crystal  symmetry  case  experiment  functional  remark  result
Sn2PbSi  P-6m2, no. 187  -  -  PBEsol  -  elastic constant C33 83.92 GPa; elastic constant C44 16.45 GPa; νH 0.321; longitudinal wave speed cL in a polycrystal 3.324 km/s; isotropic aggregate VS 1.705 km/s; θD^el 179.1 K
CaHN  Pnma, no. 62  -  -  r²SCAN  -  lowest zone-center optical phonon frequency (negative if imaginary) 138.2 1/cm; average ε∞ 4.345; zero-frequency electronic refractive index (directional average) 2.084
Hf3ZrN  Pm-3m  -  -  LDA  -  atomic volume 17.3 Å³/atom
MgZn3Se3Te  Amm2, no. 38  +1.5% biaxial strain in the (001) plane  -  r²SCAN  -  static εr 9.2
CdGa2Se4  P-42m, no. 111  on the lattice of CdGa2S4  unstrained CdGa2Se4 (I-4): smallest direct gap = 2.41 eV (optical absorption)  LDA  -  theoretical Eg^dir 1.508 eV
YTi2Rh3  P4/mmm, no. 123  -  -  r²SCAN  -  DOS within ~0.2 eV of EF 0.649 states/eV per atom
Fe3PdP  Pm-3m  -  -  SCAN  -  DOS within ~0.2 eV of EF 1.109 states/eV per atom; spin polarisation of the electronic states near the Fermi level -69.50 %; largest atomic spin magnetic moment 2.821 μ_B
AuGaTe2  I-42d, no. 122  +3.6% uniaxial strain along [110]  -  MACE-MPA-0 (machine-learned potential)  -  lowest zone-center optical phonon frequency (negative if imaginary) 22.61 1/cm
InS  Pnnm, no. 58  +1.6% biaxial strain in the (001) plane  unstrained InS (Pnnm): volume = 23.29 Å³/atom (diffraction)  PBEsol  doubtful: it relaxed to a cell whose proportions differ from the given one's by over 8%  atomic volume 23.5 Å³/atom
rutile RuO2  -  -  -  PBEsol+DMFT  -  largest long-lived d-shell local moment in the paramagnetic state 0.671 μ_B; maximum instantaneous local moment of a d shell 1.669 μ_B; quasiparticle mass enhancement 1/Z 1.702
ordered Si0.5Ge0.125Sn0.375  P2, no. 3  +1.2% uniaxial strain along [001]  -  r2SCAN+SOC  -  DOS within ~0.2 eV of EF 0.015 states/eV per atom; strain energy Es 0.948 meV per atom; uniaxial tensile stress (negative in compression) 1.029 GPa
MgSO4  Pmn21  -  MgSO4 (Cmcm): bulk modulus = 64.11 GPa (neutron powder diffraction to 6.4 GPa at room temperature)  PBEsol  -  bulk modulus K 78 GPa
V2Ru3  I4/mmm, no. 139  -  -  PBEsol  -  formation energy -0.15 eV atom⁻¹
HgGa2S2Se2  C2, no. 5  +1.5% shear strain between [100] and [010]  -  PBEsol  doubtful  static εr 12.5
NbWS2Te2  P3m1, no. 156  -  -  BEEF-vdW  -  DOS within ~0.2 eV of EF 0.631 states/eV per atom
In2GaAl3P6  P-4m2, no. 115  -  -  PBEsol  -  lowest zone-center optical phonon frequency (negative if imaginary) 55.19 1/cm; average ε∞ 9.534; Tr(κL)/3 at room temperature 27.20 W/(m·K); lattice thermal conductivity κ⊥ (normal to c) at room temperature 32.04 W/(m·K); c-axis phonon thermal conductivity κph at room temperature 17.52 W/(m·K); average κL at room temperature (isotopically pure) 27.38 W/(m·K)
SrCu3O4  Cmmm, no. 65  -1% uniaxial strain along [010]  -  HSE06  doubtful  magnetic moment 0.12 μB/atom
ordered Ge0.25Si0.75  P-6m2, no. 187  -  -  GFN1-xTB (tight binding)  -  theoretical Eg^dir 0.952 eV
InGa2N3  P3m1, no. 156  +2.4% biaxial strain in the (0001) plane  -  SevenNet-l3i5 (machine-learned potential)  -  atomic volume 13.6 Å³/atom
CaMgS2  P4/mmm  -  -  r2SCAN+D4  -  harmonic average of the effective mass of holes over crystal directions 0.492 m_e
CsAuC2  P42/mmc, no. 131  -  -  r²SCAN  -  harmonic average of the effective mass of holes over crystal directions 0.777 m_e
InSbO3  R3m  -  -  AM05  -  harmonic average of the effective mass of holes over crystal directions 1.915 m_e
YSc2InN4  Pmmm  +2.25% biaxial strain in the (010) plane  -  r²SCAN  -  maximum first-shell bond length around yttrium 2.383 Å; ε⊥ (normal to the (010) plane) -1.504 %
V2MoCr  F-43m, no. 216  -1.5% biaxial strain in the (001) plane  -  HSE06  -  lowest zone-center optical phonon frequency (negative if imaginary) 244.6 1/cm